Computed values

Crystal & Symmetry & System & Functional & Mean atomic volume [Å^3/atom] & measured \\
\hline
B2 ZrRu & Pm-3m & - & revPBE & 18 & volume 17.21 Å³/atom (diffraction) \\
HfTaNb$_{4}$N$_{6}$ & Pm, no. 6 & -2.4% uniaxial strain along [010] & PET-OMAD-S (machine-learned potential) & 10 & - \\
MoWAl2N4 & P3m1 & -1.5% uniaxial strain along [0001] & DFT (PBEsol) & 11 & - \\
ZrSiS$_{4}$ & Cmmm, no. 65 & - & DFT-LDA & 19 & - \\
ordered PbS$_{0.25}$Se$_{0.5}$Te$_{0.25}$ & Cm, no. 8 & +1.5% biaxial strain in the (100) plane & GFN1-xTB (tight binding) & 26 & - \\
Ti2Rh3Co3 & P-4m2 & +1% biaxial strain in the (001) plane & DFT (PBE) & 13 & - \\
half-Heusler MgAuSn & - & -1.2% uniaxial strain along [110] & DFT (PBEsol) & 22 & unstrained MgAuSn (F-43m): volume 21.95 Å³/atom (diffraction) \\
Hg$_{2}$ZnS$_{2}$Se & P3m1, no. 156 & - & PW91 & 26 & - \\
Sc3BiO6 & R3 & +1.5% uniaxial strain along [0001] & MACE-MPA-0 (machine-learned potential) & 13 & - \\
Li$_{2}$CO$_{3}$ (lithium carbonate) & C2/m, no. 12 & - & PET-MAD-S 1.6+D3(BJ) (machine-learned potential) & 9 & Li2CO3 (C2/c): volume 9.74 Å³/atom (diffraction) \\
ZrGeO4 & P-4m2 & at 12 GPa & DFT (PBEsol) & 10 & ZrGeO4 (I41/a) at ambient pressure: volume 10.41 Å³/atom (diffraction) \\
ordered Al$_{0.75}$Ga$_{0.25}$Sb$_{0.5}$As$_{0.5}$ & Fmm2, no. 42 & -0.8% biaxial strain in the (001) plane & MACE-MPA-0 (machine-learned potential) & 26 & - \\
ordered ZnS$_{0.5}$Se$_{0.5}$ & Pmn2$_{1}$, no. 31 & - & DFT (PBEsol) & 21 & - \\
NbC & P63/mmc & - & DFT (PBE) & 11 & NbC (Fm-3m): volume 11.16 Å³/atom (diffraction) \\
SrMgH$_{4}$ & P4/mmm, no. 123 & - & DFT (PBE) & 13 & - \\
ordered In$_{0.875}$Al$_{0.125}$Sb$_{0.875}$As$_{0.125}$ & Pm, no. 6 & - & PET-OMat-S (machine-learned potential) & 35 & - \\